Relaxed structures from a DFT study of Ir on Si's site in GeSi (F-43m)

They can include metastable forms and reference structures, such as a clean host or a free molecule. Learned potentials proposed many of the starting structures, and made any amorphous part.

A periodic cell (Ge27IrSi26, charge -3), relaxed in r2SCAN:
54
Lattice="-8.3202 0 8.3202 0 8.3202 8.3202 -8.3202 8.3202 0" pbc="T T T"
Ge -2.765 5.511 2.753
Ge -8.318 5.606 2.756
Si -9.635 9.71 4.079
Si -4.154 4.161 4.16
Si -6.864 6.938 4.157
Ge -5.56 5.512 5.548
Ge -8.303 8.304 5.521
Ge -11.103 11.031 5.534
Ge -8.324 13.827 5.528
Ge -8.333 2.793 5.56
Si -4.15 6.927 6.903
Si -9.708 6.955 6.933
Si -6.929 9.717 6.915
Si -9.727 12.471 6.911
Si -6.915 4.139 6.974
Si -12.562 9.71 6.996
Ge -11.069 2.792 8.307
Ge -8.331 5.533 8.306
Ge -13.881 5.605 8.32
Ge -11.123 8.306 8.334
Ge -5.537 8.313 8.3
Ge -8.324 11.094 8.316
Ge -11.114 13.825 8.315
Ge -14.053 11.026 8.478
Si -9.72 15.255 9.62
Si -9.651 4.134 9.726
Si -6.938 6.937 9.699
Ir -15.254 9.455 9.701
Si -9.726 9.717 9.708
Si -4.151 9.719 9.688
Si -12.543 12.459 9.677
Si -6.941 12.512 9.697
Si -12.485 6.94 9.776
Ge -16.462 11.026 10.919
Ge -8.339 8.314 11.098
Ge -2.756 8.308 11.063
Ge -11.122 11.114 11.094
Ge -5.556 11.099 11.079
Ge -13.861 13.86 11.096
Ge -13.81 8.353 11.161
Si -15.277 12.465 12.425
Si -9.731 6.926 12.487
Si -12.464 9.706 12.497
Si -6.949 9.719 12.482
Si -9.695 12.503 12.453
Si -12.483 15.277 12.471
Ge -13.862 11.115 13.84
Ge -11.098 8.349 13.858
Ge -5.575 8.304 13.876
Ge -11.097 13.872 13.863
Si -9.727 9.702 15.226
Si -15.335 15.252 15.234
Si -12.501 12.501 15.268
Ge -8.381 8.356 16.562
